Simulation summary

We ran DFT (r2SCAN) on Ba2Ga4Pt3Zn in P-4m2 and found that its plasma frequency is 4.21 eV, its rms Fermi velocity is 5.35 ×10⁵ m/s, its resistivity times mean free path is 15.2 ×10⁻¹⁶ Ω m², its lowest plasma frequency is 2.82 eV, its highest plasma frequency is 4.75 eV and its resistivity times mean free path along best axis is 11.8 ×10⁻¹⁶ Ω m².

When Au4MnTi in P4/mmm is calculated with DFT (r2SCAN), the plasma frequency is 4.00 eV, the rms Fermi velocity is 4.91 ×10⁵ m/s, the resistivity times mean free path is 17.3 ×10⁻¹⁶ Ω m², the lowest plasma frequency is 3.75 eV, the highest plasma frequency is 4.12 eV and the resistivity times mean free path along best axis is 15.9 ×10⁻¹⁶ Ω m².

When Al9Ge2La3 in Immm is calculated with DFT (r2SCAN), the formation energy is -0.4 eV per atom.

We ran r²SCAN shifted to the HSE06 gap on Ca2Sn3O8 in P63mc and found that its refractive index at 589 nm (across c) is 1.88 and its refractive index at 589 nm (along c) is 1.80.

When NiAu2(CN)8·8H2O in P-1 is calculated with r²SCAN+rVV10, the volume is 12 Å³ per atom. Experiment gives it a volume of 12.43 Å³/atom (293 K, diffraction).

When Hf2GaC in R-3m is calculated with DFT (r2SCAN), the volume is 16 Å³ per atom.

We ran DFT (r2SCAN) on GaPtV6 in Amm2 and found that its mean Bader basin volume (V) is 11.7 Å³, its mean Bader basin volume (Pt) is 22.4 Å³ and its mean Bader basin volume (Ga) is 16.8 Å³.

When Fe4MgP12 in Im-3 is calculated with DFT (r2SCAN), the permittivity at 633 nm (ε1) is 18 and the permittivity at 633 nm (ε2) is 8.6.

We ran DFT (r2SCAN) on InLi4O8Rh3 in R-3m and found that its electrons per atom (filled shells, In 5s) is 0.6, its band centre from the valence band top (filled shells, In 5s) is -5.92 eV, its electrons per atom (filled shells, In 5p) is 0.7, its band centre from the valence band top (filled shells, In 5p) is -5.33 eV, its electrons per atom (filled shells, Rh 4d) is 7.4 and its band centre from the valence band top (filled shells, Rh 4d) is -2.34 eV.

When CaEuAu2Bi2 in P3m1 is calculated with r²SCAN+rVV10, the site moments (Eu) is 6.86 μB.

When Rh5AgZn6 in Immm is calculated with DFT (r2SCAN), the plasma frequency is 4.99 eV, the rms Fermi velocity is 5.75 ×10⁵ m/s, the resistivity times mean free path is 12.9 ×10⁻¹⁶ Ω m², the lowest plasma frequency is 4.60 eV, the highest plasma frequency is 5.53 eV and the resistivity times mean free path along best axis is 11.1 ×10⁻¹⁶ Ω m².

We ran DFT (r2SCAN) on I2O6Zn in P2_1 and found that its volume is 15 Å³ per atom.

When Ni2PdV in I4/mmm is calculated with DFT (r2SCAN), the width of hyperbolic range is 0.00 eV and the mean interband ε2 from 800 to 2500 nm is 49.

We ran hybrid DFT (HSE06) on Ra2PdAmO6 in Fm-3m and found that its theoretical least direct gap is 1.18 eV.

We ran r²SCAN+rVV10 shifted to the HSE06 gap on K3La3SnS8 in R-3m and found that its refractive index at long wavelengths is 2.18, its electronic permittivity is 4.76, its refractive index at 589 nm is 2.34, its birefringence at long wavelengths is 0.168, its birefringence at 589 nm is 0.215 and its onset of direct absorption at 1 per μm is 1.92 eV.

When Ag2LaSi2 in I4/mmm is calculated with DFT (r2SCAN), the electrons per atom (filled shells, La 5d) is 2.2, the band centre from the Fermi level (filled shells, La 5d) is -2.67 eV, the electrons per atom (filled shells, La 4f) is 0.2, the band centre from the Fermi level (filled shells, La 4f) is -1.89 eV, the electrons per atom (filled shells, Ag 4d) is 9.7 and the band centre from the Fermi level (filled shells, Ag 4d) is -5.49 eV.